Simulation summary

Bi2Mg2Ca (space group P-3m1) / GW (G0W0@PBEsol) / theoretical min. direct gap 1.029 eV
SnAuCuPd (space group Pmm2), (100) plane strained biaxially by -3.6% / MACE-MPA-0 (machine-learned potential) / strain energy 19.30 meV per atom / ⟨σ_∥⟩ (tension positive) -5.720 GPa
Hf2WSiO8 (space group Pm), pressure: 3 GPa / r2SCAN meta-GGA / a-axis length 4.665 Å / lattice parameter b 2.981 Å / lattice parameter c 9.356 Å / mass per unit volume 8.895 g/cm^3 / mean NN distance 1.916 Å / d_min(W–first shell) 1.939 Å
SnSiGe2 (space group Cm) / HSEsol / theoretical electronic band gap 0.69 eV
ScGe2SbS5, sheet / DFT (PBEsol) (remark: doubtful) / ionization energy 5.32 eV
Pb2SSe (space group R-3m) / DFT (PBE) (remark: without LO-TO splitting) / highest optical phonon frequency at Γ 182 cm-1
GaNiPdCu (space group F-43m), pressure: 10 GPa / DFT (PBE) / average DOS within approximately ±0.2 eV of the Fermi level 0.518 states/eV per atom / average electron speed at the Fermi level 5.708 10⁵ m/s
Mn3Fe3GaSi (space group R3m) / DFT (PBE) (remark: doubtful) / net spin moment 0.51 μB per atom
TaBiPb2O6 (space group R-3), [11-20] axis strained uniaxially by +2% / DFT (PBE) / volume 15.6 A^3/atom
B1 zirconium mononitride / DFT (PBEsol) / volume 11.8 A^3/atom [experimental value: volume 11.99 Å³/atom (diffraction)]
Ni3Al5 (space group P4/mmm), +1% biaxial strain in the (001) plane / PET-MAD-S 1.6 (machine-learned potential) / strain energy 0.454 meV per atom / ⟨σ_∥⟩ (tension positive) 0.538 GPa
Be3ZnO4 (space group I-42m) / r²SCAN+rVV10 / enthalpy of formation -2.60 eV atom⁻¹
Au (space group I4/mmm) / RPBE (remark: doubtful: it relaxed to a cell whose proportions differ from the given one's by over 8%) / volume 18.7 A^3/atom [experimental value: Au (Fm-3m): volume 16.96 Å³/atom (diffraction)]
TaVWN3 (space group Amm2), +2.4% uniaxial strain along [001] / DFT-LDA / average DOS within approximately ±0.2 eV of the Fermi level 0.426 states/eV per atom
ordered AlAs0.75Sb0.25 (space group R3m), (0001) plane strained biaxially by -1% / DFT (PBE) / volume 24.8 A^3/atom
Al2Sc5N7 (space group R-3m), [0001] axis strained uniaxially by -2% / PET-MAD-S 1.6 (machine-learned potential) / volume 10.3 A^3/atom
PbGeCO (space group P3m1) / SevenNet-0 (machine-learned potential) / single-crystal elastic constant C11 89.87 GPa / single-crystal elastic constant C12 100.6 GPa / single-crystal elastic constant C13 16.58 GPa / single-crystal elastic constant C33 39.43 GPa / single-crystal elastic constant C44 2.72 GPa
TiBiFe2O6 (space group R3) / revPBE (remark: doubtful: it includes the strain energy of another functional's geometry) / enthalpy of formation -1.59 eV atom⁻¹
GeBi2Se2Te2 (space group I-4m2) / SCAN / theoretical electronic band gap 0.00 eV
filled skutterudite Fe4LaSb12, (111) plane strained biaxially by +2.25% / DFT (PBEsol) / net spin moment 0.05 μB per atom
TiSiC2 (space group P3m1) / HSE06 hybrid DFT / theoretical min. direct gap 1.688 eV
ordered Sc0.5Al0.5N (space group Cm), (010) plane strained biaxially by -0.5% / DFT (PBE) / m_e* 0.81 m0
ordered In0.75Ga0.25Se0.75S0.25 (space group P3m1), [11-20] axis strained uniaxially by +2.4% / PBE+D3(BJ) / a-axis length 3.929 Å / lattice parameter c 16.23 Å / mass per unit volume 5.149 g/cm^3 / mean NN distance 2.584 Å / d_min(Ga–first shell) 2.519 Å / longest Ga bond length in the first coordination shell 2.626 Å
AlBN2 (space group P-3m1) / PBE+D4 / theoretical electronic band gap 1.97 eV
Li2YB2C (space group I4/mmm) / PW91 / theoretical electronic band gap 0.00 eV
calcium fluoride (CaF2) (space group Pnnm) / DFT (PBEsol) / m_e* 0.60 m0
zinc-blende HgSe (space group F-43m), +3% biaxial strain in the (001) plane / PET-OMAD-S (machine-learned potential) / frequency of the lowest Γ-point optical mode (negative values denote imaginary frequencies) 113.9 cm-1
ordered Cd0.2Zn0.8S0.2Se0.8 (space group R3m) / Stillinger-Weber (force field) (remark: without LO-TO splitting) / highest optical phonon frequency at Γ 430 cm-1
cubic tricesium hexafluoroaluminate / DFT (PBEsol) (remark: without LO-TO splitting) / highest optical phonon frequency at Γ 548 cm-1
TaNb5As3P3 (space group Cm), +2.4% shear strain between [010] and [001] / PET-OMat-S (machine-learned potential) / strain energy 4.997 meV per atom / shearing stress (τ) 3.943 GPa
ScGe2SbTe5 (space group P3m1) / r2SCAN meta-GGA (remark: doubtful: it includes the strain energy of another functional's geometry) / enthalpy of formation -0.43 eV atom⁻¹
K6CTe (space group P-6m2) / PBE+D3 (remark: doubtful) / average DOS within approximately ±0.2 eV of the Fermi level 0.423 states/eV per atom